Compound; Symmetry; System; Functional; Remark; Result; experiment
MoAg; P4/mmm; -; AM05; -; "DOS near EF (about ±0.2 eV) 0.680 states/eV per atom; mean carrier speed at the Fermi energy 5.939 10⁵ m/s"; -
monoclinic Bi₂K₃; C2/c, monoclinic; -; DFT-PBEsol; doubtful; DOS near EF (about ±0.2 eV) 0.731 states/eV per atom; -
orthorhombic NiPtMn₂; Cmmm, orthorhombic; -; DFT-PBE; -; "DOS near EF (about ±0.2 eV) 0.590 states/eV per atom; mean carrier speed at the Fermi energy 4.098 10⁵ m/s; degree of spin polarisation around EF -30.65 %; maximum site-projected spin moment 3.611 μ_B"; -
orthorhombic AlTiAs; Fdd2, orthorhombic; +3.6% equibiaxial strain in (001); DFT-r2SCAN; -; "DOS near EF (about ±0.2 eV) 0.351 states/eV per atom; ΔE vs. the undeformed cell 38.15 meV/atom; average in-plane normal stress (+ tensile, − compressive) 10.14 GPa"; -
orthorhombic Ti₂NbHfSi₄; Pmmm, orthorhombic; at 10 GPa; DFT-PBEsol; -; DOS near EF (about ±0.2 eV) 0.501 states/eV per atom; -
cubic NiSi₂; Fm3̄m, cubic; -; DFT-PBEsol; -; "DOS near EF (about ±0.2 eV) 0.298 states/eV per atom; mean carrier speed at the Fermi energy 6.640 10⁵ m/s; G_Hill 54.67 GPa; modulus of elasticity (Hill average) 146.9 GPa; elastic stiffness constant C11 202.6 GPa; elastic stiffness constant C12 134.3 GPa"; -
hexagonal V₂ScN₂Cl; P6̄m2, hexagonal; -; AM05; -; DOS near EF (about ±0.2 eV) 0.633 states/eV per atom; -
tetragonal TaCoBa₂O₆; P4/mmm, tetragonal; at 12 GPa; DFT-PBEsol; -; "DOS near EF (about ±0.2 eV) 0.392 states/eV per atom; degree of spin polarisation around EF -67.91 %; maximum site-projected spin moment 1.270 μ_B"; -
orthorhombic AlCaNaAs₂; Pmmm, orthorhombic; -; DFT-PBE; doubtful: the k-mesh, or the interpolation on it, may be too coarse; DOS near EF (about ±0.2 eV) 0.501 states/eV per atom; -
orthorhombic Pd₂CoTi₃Ge₃; Amm2, orthorhombic; -; DFT (LDA); -; DOS near EF (about ±0.2 eV) 0.782 states/eV per atom; -
rhombohedral PdFe; R3̄m, rhombohedral; -; r2SCAN+rVV10; -; "DOS near EF (about ±0.2 eV) 0.794 states/eV per atom; mean carrier speed at the Fermi energy 4.190 10⁵ m/s; degree of spin polarisation around EF -66.76 %; maximum site-projected spin moment 3.104 μ_B"; PdFe (P4/mmm): ordered moment 3.01 μB (for Fe, extrapolated from room temperature to 0 K, by neutron diffraction)
hexagonal VTaBe₂B₂; P6̄m2, hexagonal; -; DFT-PBEsol; -; DOS near EF (about ±0.2 eV) 0.129 states/eV per atom; -